First-principles data

Compound	Space group	Case	experimental value	Functional	Remark	Result
(001) orthorhombic HfW2TiO8 surface	Immm	film 3.4 angstroms in thickness	-	DFT-r2SCAN	-	specific surface energy 1.46 J m-2
tetragonal BaLaNiRuO6	I-4	-	-	DFT-HSE06	-	length of lattice vector a 5.573 Å; c-axis lattice parameter 8.022 Å; density 7.090 g/cm³; mean nearest-neighbour distance 2.083 Å; min. internuclear distance 1.939 Å
orthorhombic MoWCo4Ni2	Cmmm	-	-	r2SCAN+rVV10	-	V/N 11.3 Å3/atom
(11-20) trigonal Ga3AlPSb3 surface	P3m1	film 10.5 angstroms in thickness	-	r2SCAN+SOC	-	IP 4.86 eV
tetragonal SrMg4Ge3	P4/mmm	Ba substitutional on Sr, 1 of 4 replaced	-	optB88-vdW	-	DOS within ~0.4 eV of E_F 0.154 states/eV per atom
tetragonal CaMgGa3	I-4m2	-	-	r2SCAN-L	doubtful: it includes the strain energy of another functional's geometry	E_f -0.41 eV/atom
monoclinic Ga5Al3N4P4	Pm	neutral missing P atom (site 4 of 4), pure-element reservoirs, 32-atom supercell	-	TM	doubtful: it includes the strain energy of another functional's geometry	E_form 1.71 eV
trigonal Sr3TaAl2O9	P-3m1	Hf substitutional on Sr (site 2 of 2), 1 of 9 replaced	-	DFT-r2SCAN	doubtful: two programs disagree under PBEsol	substitutional energy -3.23 eV
LaCuIn3	Fmm2	-	-	DFT-PBEsol	-	DOS within ~0.4 eV of E_F 0.354 states/eV per atom; G_VRH 30.69 GPa; E_VRH 80.58 GPa; Poisson's ratio (Voigt–Reuss–Hill average) 0.313; longitudinal wave speed c_L in a polycrystal 3.794 km/s; S-wave velocity of the polycrystalline material 1.981 km/s
monoclinic Ag7Cu2	C2/m	-	-	HISS	-	theoretical band gap E_g 0.00 eV
Sc3Ru2NiSn3	-	thin (10-10)-oriented layer, around 13 Å in thickness, indices relative to the ordered structure's axes, outermost Sc exchanged for Hf	-	DFT (LDA)	-	work function 4.45 eV
auricupride (AuCu3)	-	-	-	HISS	-	DOS within ~0.4 eV of E_F 0.214 states/eV per atom
(0001) hexagonal Ag3ZnIn3 surface	P63/mmc	film 8.9 angstroms in thickness	-	HISS	doubtful: it includes the strain energy of another functional's geometry	specific surface energy 0.73 J m-2
pyrite-type GeN2	-	Bi substitutional on Ge, 1 of 8 replaced	-	SOGGA11	-	theoretical largest E_g near the Fermi energy 0.914 eV; theoretical HOMO-LUMO energy gap ΔE_HL 0.000 eV
rhombohedral In4NAs2Sb	R3m	neutral missing In atom (next to 1 As and 3 Sb), cell size N_atoms = 32	-	DFT-r2SCAN	-	avg. 1NN radial relaxation around the defect (+ outward, − inward) -0.465 Å; greatest distance moved by any host atom 0.533 Å
hexagonal delafossite ScCuO2	-	P substitutional on O, 1 of 16 replaced	-	PBEsol+U	-	total spin magnetic moment of the cell 1 Bohr magnetons; largest local spin magnetic moment μ_spin 0.441 Bohr magnetons
tetragonal Mg3Cd2ZnTe6	P-4m2	-	-	DSH	-	theoretical largest E_g near the Fermi energy 2.846 eV; theoretical HOMO-LUMO energy gap ΔE_HL 2.846 eV
RbGa2F7	Cmmm	-	-	DD-r2SCANH	-	theoretical band gap E_g 9.50 eV
RuRh3	P63/mmc	(0001) surface, 4.3 Å film	-	GAM	doubtful	DOS within ~0.2 eV of E_F 2.046 states/eV per atom
rhombohedral GaAl6Sb7	R3m	neutral missing Sb atom (site 2 of 7), cell size N_atoms = 42	-	HISS	-	theoretical HOMO-LUMO energy gap ΔE_HL 0.000 eV
LaVNiP2	I-4m2	(100) surface, 3.8 Å film	-	PBEsol+DMFT	-	largest long-lived d-shell local moment in the paramagnetic state 1.811 Bohr magnetons; largest instantaneous d-electron local moment 2.388 Bohr magnetons
chalcopyrite CuGaSe2	-	-	volume = 21.76 Å³/atom (293 K, diffraction)	LDA+U	-	V/N 21.0 Å3/atom
NbPd3Zn2	P4/mmm	Ti substituting for Nb, 1 in 4	-	N12	doubtful: it includes the strain energy of another functional's geometry	substitutional energy -0.32 eV
monoclinic K2Al2SeSTe2	C2	-	-	DD-r2SCANH	-	theoretical band gap E_g 4.26 eV